Within PBE, a (11-20)-oriented surface of silver aluminum ditelluride in P3m1 (8.8 Å thick film) is found to have an electron affinity χ of 4.05 eV.

CoCu3Al2 in R-3m was studied in PBEsol, where its density of states N(E) averaged over approximately E_F ± 0.4 eV equals 0.750 states/eV per atom, its electron spin polarization in an energy window around E_F equals -28.97 % and its largest atomic spin magnetic moment equals 0.793 μB.

Within PW91, the (001) surface of Rh3Te4 in C2/m (5.9 Å film) is found to have an electron work function of 4.81 eV.

Within PBE, CuGaPCl in I2_12_12_1 is found to have a ΔH_f of -0.34 eV/atom.

Experimentally, Fe2B (I4/mcm) has an ordered moment of 1.9 μB (tetragonal CuAl2-type, for Fe). Within WC, iron hemiboride in I4/mcm is found to have a density of states N(E) averaged over approximately E_F ± 0.4 eV of 0.757 states/eV per atom, an electron spin polarization in an energy window around E_F of -17.61 % and a largest atomic spin magnetic moment of 1.874 μB.

Al substituting for Si (site 5 of 5) in SiC in Cm (1 in 15) was studied in PBE, where its density of states N(E) averaged over approximately E_F ± 0.4 eV equals 0.074 states/eV per atom.

Within LDA, an atomically thin sheet of YZrCl2 in R3m (1L) (remark: doubtful) is found to have an electron work function of 5.17 eV.

Within PBE+D3(BJ), the neutral chlorine vacancy (V_{Cl}) in NbS2Cl2 in C2/m (30-atom simulation cell) is found to have a total magnetization of the cell of 1 μB and a largest atomic spin magnetic moment of 0.518 μB.

spinel zinc aluminum selenide was studied in PBEsol, where its ΔH_f equals -0.80 eV/atom.

A sheet of NaTiWO4 in P3m1 (2 layers) was studied in HSE06, where its theoretical energy band gap equals 0.00 eV.

Within LDA, arsenic on the silicon site (As_{Si}) (site 9 of 9) in CSi3 in Pm (1 out of 18) (remark: doubtful: it includes the strain energy of another functional's geometry) is found to have a ΔE_sub of 1.41 eV.

Within LAK, the neutral aluminum vacancy (V_{Al}) (site 1 of 2) in InAlAs2 in R3m (32-atom simulation cell) is found to have a theoretical largest energy gap near the Fermi level of 1.105 eV and a theoretical energy separation between the highest filled and lowest empty states of 0.000 eV.

Within vdW-DF-cx, AlGa3Te2SeS in P3m1 (remark: doubtful: it includes the strain energy of another functional's geometry) is found to have a mixing enthalpy with respect to P3m1 Ga4Te2SeS and P3m1 Al4Te2SeS of 14.66 meV/atom.

Within PBE, a (11-20)-oriented surface of InGaAsSb in P3m1 (8.7 Å thick film) is found to have an electron affinity χ of 3.98 eV.

Within MACE-MPA-0 (machine-learned potential), Zn3CdS3Se in Amm2 is found to have a bulk modulus B_0 of 59 GPa.

A (11-20)-oriented surface of ZrNbN2 in P-6m2 (9.2 Å thick film) was studied in PET-OMat-S (machine-learned potential), where its specific surface energy equals 2.12 J/m2.